Simulation summary

Q: What does r2SCAN give for MnP-type WP [Pnma] (+0.75% uniaxial strain along [010])?
A: The lattice constant a is 5.731 Å, the lattice constant b is 3.294 Å, the lattice constant c is 6.194 Å, the density is 12.20 g/cm³, the mean distance to the nearest neighbour is 2.460 Å and the shortest distance from W to its first shell of neighbours is 2.460 Å.
As measured, WP (MnP-type orthorhombic, Pnma) has a = 5.722, b = 3.243, c = 6.211 Å (300 K, Pnma setting, powder X-ray diffraction, on the paper's own axes). As measured, unstrained WP (MnP-type, Pnma) has a density of 12.3 g/cm³.

Task: estimate the r2SCAN+D3(BJ) result for trigonal Al₂Ca₂S₂Se₃ [P3̄m1, no. 164].
Answer: hole mass (harmonic mean over directions) 0.680 m_e

Q: What does CHGNet 0.3.0 (machine-learned potential) give for rhombohedral SnPdCu₂ [R3m, no. 160] (pressure: 2.5 GPa)?
A: The volume is 15 Å³ per atom.

Task: estimate the r2SCAN+SOC result for tetragonal Ir₂NpSi₂ [P4/nmm, no. 129] (remark: not the ground state).
Answer: density of states within about 0.2 eV of the Fermi level 0.616 states/eV per atom, largest spin moment on one atom 3.320 μB and largest orbital moment on one atom, in size 2.308 μB